WZ GaAs by DFT (PBE) → compression modulus 60 GPa; vs experiment: GaAs (F-43m): bulk modulus 74.8 GPa
Cu3PtNiCo (P3m1), (1,1) superlattice by EAM (force field) → compression modulus 148 GPa